Calculated properties

- C2H6N10O2 (P-1), +2% biaxial strain in the (001) plane: optB86b-vdW calculated E<sub>gap</sub> 3.4 eV
- Ba<sub>2</sub>In<sub>9</sub>SrZn<sub>3</sub> (Fmm2): PET-MAD-S 1.6 (machine-learned potential) (remark: without LO-TO splitting) ω<sub>max</sub>(Γ) 193 cm-1
- CuAlS2 (Pmn21): B1WC volume per atom 18 Å³/atom; vs observed: CuAlS2 (I-42d): volume = 18.38 Å³/atom (diffraction)
- Ge4S3Te (C2/m): PET-OMat-S (machine-learned potential) lowest zone-centre optic mode frequency (negative when imaginary) -132.9 cm-1
- C2N4O4Se3 (C2/c): DFT (r2SCAN) (remark: doubtful: it includes the strain energy of another functional's geometry) E<sub>form</sub> 0.4 eV per atom
- Al<sub>3</sub>MoRu<sub>4</sub> (P4/mmm): OFR2 average DOS within approximately ±0.2 eV of the Fermi level 0.399 states/eV per atom
- AgAlS<sub>2</sub> (P3m1), [11-20] axis strained uniaxially by -1%: hybrid DFT (HSE06) volume per atom 18 Å³/atom; vs observed: unstrained AgAlS2 (P3m1): volume = 18.14 Å³/atom (diffraction)
- Ge<sub>2</sub>Pt<sub>2</sub>U (P4/nmm): PET-OMat-S (machine-learned potential) volume per atom 19 Å³/atom
- AgBa<sub>2</sub>CoN (P4/mmm): DFT-LDA volume per atom 22 Å³/atom
- Sr2OTe (P4/nmm): DFT (r2SCAN) volume per atom 27 Å³/atom
- CRu<sub>6</sub>Zr<sub>2</sub> (Fm-3m), in the Ti<sub>2</sub>Ru<sub>6</sub>C lattice: AM05 average DOS within approximately ±0.2 eV of the Fermi level 0.829 states/eV per atom
- Si2Te3 (P-31m): hybrid DFT (HSE06) (remark: doubtful: it includes the strain energy of another functional's geometry) E<sub>form</sub> 0.0 eV per atom; vs observed: Si2Te3 (P-31c): formation enthalpy = -18.6 kcal/mol (298 K)